We ran r²SCAN on Hf3Au4 (I4/mmm) and found that its lattice constant a is 3.510 Å, its density is 16.64 g/cm3 and its mean separation ⟨d⟩ between hafnium and its 5 closest neighbors is 2.887 Å.

We ran GGA-PBEsol on CoZnO2 (Pc) and found that its lattice constant a is 3.157 Å, its cell length b is 5.592 Å and its unit-cell edge length c is 6.051 Å.

We ran r²SCAN on substitutional Ga on the Co site (GaCo) (next to 7 Co, 6 Ge and 1 Ni) in Co5Ni2Ge4 (P3m1) (1 in 15) and found that its lattice constant a is 3.984 Å, its unit-cell edge length c is 9.866 Å, its average distance from the dopant site to its 14 nearest neighbors is 2.625 Å and its lattice volume change on a per-atom basis is 0.992 %.

When Sc5SiS5 (C2/m) is calculated with r²SCAN, the lattice constant a is 11.77 Å, the cell length b is 5.247 Å and the unit-cell edge length c is 7.424 Å.

We ran r²SCAN on Zr5Ge3N (P63/mcm) and found that its lattice constant a is 7.996 Å and its unit-cell edge length c is 5.660 Å.

When substitutional S on the O site (SO) (site 3 of 4) in K6CuSi2O8 (P-1) (4.17% S) is calculated with HSE, the lattice constant a is 6.283 Å, the cell length b is 6.756 Å, the unit-cell edge length c is 7.642 Å, the mean distance between the dopant and the closest atom is 2.159 Å and the lattice volume change on a per-atom basis is 2.832 %.

We ran r²SCAN on Li substituting for Ag in Mg4RhAg (P4/mmm) (1 in 4) and found that its lattice constant a is 3.241 Å, its unit-cell edge length c is 10.26 Å, its average distance from the dopant site to its 8 nearest neighbors is 2.842 Å and its lattice volume change on a per-atom basis is 0.343 %.

We ran HSE on substitutional Ti on the Sn site (TiSn) in BaLa2SnO6 (P21/c) (1 in 4) and found that its lattice constant a is 5.803 Å, its cell length b is 6.317 Å, its unit-cell edge length c is 10.46 Å, its average distance from the dopant site to its 6 nearest neighbors is 2.001 Å and its lattice volume change on a per-atom basis is -1.322 %.

When SrMgZn2Ga2 (C2/m) is calculated with r²SCAN, the lattice constant a is 7.569 Å, the cell length b is 4.363 Å, the unit-cell edge length c is 7.482 Å, the density is 5.137 g/cm3, the mean nearest-neighbour distance is 2.717 Å and the mean separation ⟨d⟩ between zinc and its 3 closest neighbors is 2.525 Å.

When Sr5Cu3 (Fmmm) is calculated with r²SCAN, the lattice constant a is 11.52 Å, the cell length b is 11.52 Å and the unit-cell edge length c is 15.93 Å.

We ran r²SCAN on ThFe4P12 (Im-3) and found that its lattice constant a is 7.781 Å. Measurements on ThFe4P12 (Im-3) find a = 7.8 Å (filled skutterudite).

We ran r²SCAN on TaNb2WCo8 (P3m1) and found that its lattice constant a is 4.695 Å and its unit-cell edge length c is 7.673 Å.

We ran r²SCAN on substitutional Sb on the S site (SbS) (site 2 of 3) in a sheet of ordered SnS1.5Te0.5 (1 in 18) and found that its lattice constant a is 3.843 Å, its cell length b is 6.488 Å, its thickness between the outermost atoms is 3.787 Å, its average distance from the dopant site to its 3 nearest neighbors is 2.843 Å and its relative change in area per atom is 0.547 %.

We ran r²SCAN on substitutional Sb on the Si site (SbSi) in Ag2ZnSiTe4 (I-4) (12.5% Sb) and found that its lattice constant a is 6.350 Å, its unit-cell edge length c is 12.01 Å, its average distance from the dopant site to its 4 nearest neighbors is 2.865 Å and its lattice volume change on a per-atom basis is 1.283 %.

When magnesium metavanadate (C2/c) is calculated with r²SCAN, the lattice constant a is 10.01 Å, the cell length b is 8.971 Å and the unit-cell edge length c is 5.790 Å.

When LaMn2BSi2 (P4/mmm) is calculated with r²SCAN, the lattice constant a is 3.992 Å and the unit-cell edge length c is 5.505 Å.

We ran HSE on substitutional Ba on the Rb site (BaRb) (4-fold site) in Rb2PdO2 (Cmc21) (1 in 12) and found that its lattice constant a is 3.249 Å, its cell length b is 11.11 Å, its unit-cell edge length c is 10.22 Å, its average distance from the dopant site to its 4 nearest neighbors is 2.603 Å and its lattice volume change on a per-atom basis is 0.003 %.

When substitutional Cr on the Mn site (CrMn) in TaMnIrRh (I-4m2) (1 in 8) is calculated with GGA-PBEsol, the lattice constant a is 3.905 Å, the unit-cell edge length c is 7.451 Å, the average distance from the dopant site to its 12 nearest neighbors is 2.723 Å and the lattice volume change on a per-atom basis is 0.040 %.

When MgBi2Te4 (R-3m) is calculated with HSE06+D3, the lattice constant a is 4.333 Å, the unit-cell edge length c is 41.50 Å, the density is 7.032 g/cm3, the mean nearest-neighbour distance is 3.001 Å and the average interlayer spacing is 13.83 Å.

When BaNiSi (Cmce) is calculated with r²SCAN, the lattice constant a is 10.25 Å, the cell length b is 7.549 Å, the unit-cell edge length c is 7.540 Å, the density is 5.104 g/cm3, the mean nearest-neighbour distance is 2.606 Å and the shortest interatomic distance is 2.207 Å.

When substitutional Gd on the vanadium site (Gd_{V}) in lanthanum vanadate (P21/c) (1 in 4) is calculated with GGA-PBEsol, the lattice constant a is 6.856 Å, the cell length b is 7.131 Å, the unit-cell edge length c is 8.313 Å, the average distance from the dopant site to its 4 nearest neighbors is 2.167 Å and the lattice volume change on a per-atom basis is 0.503 %.

We ran GGA-PBEsol on MoFe4 (I4/m) and found that its lattice constant a is 6.378 Å and its unit-cell edge length c is 2.901 Å.

When substitutional Bi on the Ag site (BiAg) in RhAgF6 (R-3) (1 in 4) is calculated with r²SCAN, the lattice constant a is 5.111 Å, the unit-cell edge length c is 14.63 Å, the average distance from the dopant site to its 6 nearest neighbors is 2.281 Å and the lattice volume change on a per-atom basis is 3.555 %.

We ran r²SCAN on Ga7AlN6P2 (Pm) and found that its lattice constant a is 5.456 Å, its cell length b is 6.661 Å and its unit-cell edge length c is 5.827 Å.

When substitutional Zn on the Au site (ZnAu) (site 4 of 5) in Pt3Au12Ag (P4/mmm) (1 in 24) is calculated with r²SCAN, the lattice constant a is 4.070 Å, the unit-cell edge length c is 16.34 Å, the average distance from the dopant site to its 12 nearest neighbors is 2.835 Å and the lattice volume change on a per-atom basis is -0.576 %.

We ran r²SCAN on Ru2CoPtAl4 (Cmmm) and found that its lattice constant a is 5.958 Å, its cell length b is 11.70 Å and its unit-cell edge length c is 3.005 Å.

We ran r²SCAN on substitutional Pb on the In site (PbIn) in In2GaAsSb2 (I-4m2) (1 in 10) and found that its lattice constant a is 4.446 Å, its unit-cell edge length c is 18.99 Å, its average distance from the dopant site to its 4 nearest neighbors is 2.861 Å and its lattice volume change on a per-atom basis is 1.368 %.

When substitutional Sb on the Ge site (SbGe) in La3GeSe2 (C2/m) (1 in 5) is calculated with r²SCAN, the lattice constant a is 7.587 Å, the cell length b is 13.14 Å, the unit-cell edge length c is 4.396 Å, the average distance from the dopant site to its 6 nearest neighbors is 3.178 Å and the lattice volume change on a per-atom basis is 0.845 %.

When substitutional Pt on the Pd site (Pt_{Pd}) in VPd3 (P63/mmc) (1 in 18) is calculated with r²SCAN, the lattice constant a is 5.478 Å, the unit-cell edge length c is 4.452 Å, the average distance from the dopant site to its 12 nearest neighbors is 2.734 Å and the lattice volume change on a per-atom basis is 0.166 %.

When Cd substituting for Cu in Mg2IrCuO6 (R3) (1 in 4) is calculated with r²SCAN, the lattice constant a is 5.133 Å, the unit-cell edge length c is 13.75 Å, the average distance from the dopant site to its 6 nearest neighbors is 2.218 Å and the lattice volume change on a per-atom basis is 3.093 %.

When α-Ga4GeO8 (C2/m) is calculated with HSE, the lattice constant a is 12.25 Å, the cell length b is 3.001 Å, the unit-cell edge length c is 9.398 Å and the angle β between the conventional lattice vectors a and c is 125.2 °. In the lab, it shows a = 12.169, b = 3.005, c = 9.414 Å (diffraction, on the paper's own axes).

We ran r²SCAN on substitutional Co on the Ga site (CoGa) in a sheet of InGaSTe (1 in 9) and found that its lattice constant a is 3.913 Å, its thickness between the outermost atoms is 5.177 Å, its average distance from the dopant site to its 4 nearest neighbors is 2.458 Å and its relative change in area per atom is -2.715 %.